First-principles data

Calculations on LaNi2Sn2 (No. 11) with PBE yield a mean atomic volume of 20.7 Å³ per atom.

Calculations on ZrCu2P2 (No. 164) with HSEsol yield a mean atomic volume of 15.1 Å³ per atom.

Calculations on eta-TiNi3 (No. 194) (ISPIN = 1) with r²SCAN yield a mean atomic volume of 11.4 Å³ per atom. In the lab, TiNi3 (P63/mmc) shows a volume of 11.67 Å³/atom (diffraction).

With r²SCAN, we obtain for K13Fe4O17 (No. 2) a mean atomic volume of 17.5 Å³ per atom.

Calculations on PrMgPb6 (No. 225) with r²SCAN+rVV10 yield a mean atomic volume of 28.9 Å³ per atom.

Calculations on MnB2O4 (No. 15) with r²SCAN+U+rVV10 yield a mean atomic volume of 8.3 Å³ per atom.

Calculations on MgSnSeBr2 (No. 63) with r²SCAN+rVV10 yield a mean atomic volume of 27.4 Å³ per atom.

Calculations on AgAl3S5 (No. 156) with r²SCANh yield a mean atomic volume of 20.4 Å³ per atom.

Calculations on KOsO2F2 (C2221) with r²SCAN+rVV10 yield a mean atomic volume of 12.8 Å³ per atom.

With PBE, we obtain for inverse trirutile Cr2WO6 (No. 136) a mean atomic volume of 10.5 Å³ per atom. As measured, it has a volume of 10.35 Å³/atom (diffraction).

Calculations on CsK2P (No. 164) with r²SCAN yield a mean atomic volume of 38.5 Å³ per atom.

Calculations on Sr2NiRhO6 (No. 12) with r²SCAN+U yield a mean atomic volume of 12.8 Å³ per atom.

With r²SCAN+rVV10, we obtain for BaBe2P2 (No. 139) a mean atomic volume of 17.9 Å³ per atom.

With r²SCAN, we obtain for Lu2BeO4 (P21) a mean atomic volume of 11.2 Å³ per atom.

Calculations on Li2SmErTe4 (R-3m) with optB86b-vdW yield a mean atomic volume of 28.4 Å³ per atom.

With vdW-DF-cx, we obtain for Rb2PtSe2 (Immm) a mean atomic volume of 28.6 Å³ per atom.